First-principles data

hexagonal Au2AgAl (space group P-6m2) (P = 0.5 GPa) was studied in LDA, where its V/N equals 18.5 A^3/atom. trigonal MgZn3S4 (space group P3m1) was studied in B3LYP, where its theoretical band gap equals 3.89 eV. Experiment gives Zn0.75Mg0.25S (alloy, P63mc) a band gap of 3.95 eV (film, 300 K, optical transmission). rhombohedral Zr3Ge3N8 (space group R3) was studied in PET-MAD-S 1.6 (machine-learned potential) (remark: without LO-TO splitting), where its highest optical phonon frequency at Γ equals 820 cm^-1. orthorhombic ZnGeO2 (space group Cmc21) (P = 4.5 GPa) was studied in rev-vdW-DF2, where its theoretical band gap equals 1.39 eV. orthorhombic In8P7As (space group Fmm2) was studied in PET-OMat-S (machine-learned potential), where its formation energy equals -0.23 eV per atom. Within PBEsol, alpha-quartz SiO2 (space group P3221) (+2.4% uniaxial strain parallel to [0001]) is found to have a theoretical lowest direct band-gap energy E_dir of 5.933 eV. Experiment gives unstrained SiO2 (P42/mnm) an optical gap of 8.75 eV (single crystal, 290 K, optical absorption threshold). monoclinic GaAlAs2 (space group Cm) (under uniaxial strain of +1.6% in the [100] direction, other dimensions fixed) was studied in PBEsol, where its me* equals 0.06 m_e. Within PET-OMat-S (machine-learned potential), tetragonal CoPdNi2 (space group I-4m2) is found to have a lowest optical phonon frequency at Γ (imaginary shown as negative) of 155.9 cm^-1. trigonal Ge5Si (space group P3m1) was studied in r2SCAN, where its a-axis lattice constant equals 3.982 Å, its c-axis length equals 9.746 Å, its ρ equals 4.854 g/cc and its mean nearest-neighbour distance equals 2.426 Å. In2AlGaN4 (space group P3m1) was studied in HSE06@PBE, where its theoretical band gap equals 1.70 eV. Sc2InN3 (space group P-3m1) (-2.4% biaxial strain in the (0001) plane) was studied in PBE (remark: without LO-TO splitting), where its highest optical phonon frequency at Γ equals 634 cm^-1. Within RPBE, hexagonal Cu2SnBi (space group P-6m2) is found to have a V/N of 21.5 A^3/atom. Within r2SCAN, orthorhombic NbW2MoSi8 (space group Cmmm) ((100) biaxial strain, ε = +3%) is found to have a V/N of 14.4 A^3/atom. Within MEAM (force field), Fe (space group I4/mmm) (+1.12% shear strain between [110] and [001]) is found to have an elastic strain energy of 0.344 meV per atom and a shearing stress of 0.841 GPa. rhombohedral TiMoN2 (space group R-3m) was studied in PBE, where its formation energy equals -0.95 eV per atom. Within PBE, orthorhombic Mo2TiVO8 (space group Pmmm) is found to have a net magnetic moment μ of 0.27 Bohr magnetons per atom. Ta2WMoSe8 (space group P3m1) (+3% biaxial strain in the (0001) plane) was studied in LDA (remark: doubtful), where its near-Fermi-level density of states (DOS, window half-width ≈ 0.4 eV) equals 0.361 states/eV per atom. Within PBE, cubic Zr3Co6Ga2 (space group Im-3m) is found to have a V/N of 14.3 A^3/atom. tetragonal Sr2HfSnO6 (space group P4/m) (with the lattice vectors of Sr2HfPbO6) was studied in LDA, where its theoretical lowest direct band-gap energy E_dir equals 3.113 eV. Within PBE, ScAlN2 (space group P4/mmm) (-0.8% biaxial strain in the (110) plane) is found to have a lowest optical phonon frequency at Γ (imaginary shown as negative) of 135.2 cm^-1. Within r2SCAN, hexagonal VN (space group P63/mmc) is found to have a V/N of 8.6 A^3/atom. When VN (Fm-3m) is measured, the volume is 8.77 Å³/atom (diffraction). orthorhombic Co (space group Cmcm) was studied in MS2, where its net magnetic moment μ equals 1.75 Bohr magnetons per atom. Measurements on Co (P63/mmc) find a saturation moment per atom of 1.72 μB (single crystal, Magnetization curves down to 2.4 K). Within r2SCAN, monoclinic GeSi4C5 (space group Cm) (P = 12 GPa) (remark: doubtful) is found to have a me* of 0.29 m_e. Within PBEsol, orthorhombic RbBC7 (space group Amm2) is found to have a ρ of 2.417 g/cc, a mean nearest-neighbour distance of 1.628 Å, an a-axis lattice constant of 5.598 Å, a length of lattice vector b of 5.054 Å, a c-axis length of 8.757 Å and an average distance from the Rb site to its 12 nearest neighbors of 3.164 Å. cubic GeSnO3 (space group Pm-3m) was studied in PBE, where its formation energy equals -0.92 eV per atom. Within MACE-MPA-0 (machine-learned potential), monoclinic ZrTiO4 (space group C2/m) (remark: without LO-TO splitting) is found to have a highest optical phonon frequency at Γ of 771 cm^-1. In the lab, ZrTiO4 (alloy, Pbcn) shows a highest zone-centre phonon of 799 cm⁻¹ (Raman spectroscopy). Within MACE-MPA-0 (machine-learned potential), rhombohedral Mn5CuSe6 (space group R-3) (remark: not the ground state; without LO-TO splitting) is found to have a highest optical phonon frequency at Γ of 177 cm^-1. rutile-type VF2 (+1% (001) biaxial strain, out-of-plane dimension fixed) was studied in TPSS, where its largest on-site spin moment equals 2.683 μ_B. Within r2SCAN, tetragonal AlInMnNi (space group P4/mmm) ((001) biaxial strain, ε = +1%) is found to have a near-Fermi-level density of states (DOS, window half-width ≈ 0.2 eV) of 0.444 states/eV per atom, a spin polarization ratio near the Fermi energy of -8.34 % and a largest on-site spin moment of 3.398 μ_B. NbNi9In2 (space group P4/mmm) was studied in PBEsol, where its V/N equals 12.2 A^3/atom. hexagonal VMoS2Se2 (space group P-6m2) (P = 1.5 GPa) was studied in LDA, where its V/N equals 17.4 A^3/atom. rhombohedral Mg5S4Se (space group R3m) was studied in MACE-MPA-0 (machine-learned potential), where its Hill-averaged shear modulus GH equals 18.01 GPa, its aggregate Young's modulus Y (VRH) equals 48.56 GPa, its elastic stiffness constant C11 equals 79.54 GPa, its elastic stiffness constant C12 equals 44.89 GPa, its elastic stiffness constant C13 equals 36.72 GPa and its elastic stiffness constant C33 equals 83.56 GPa.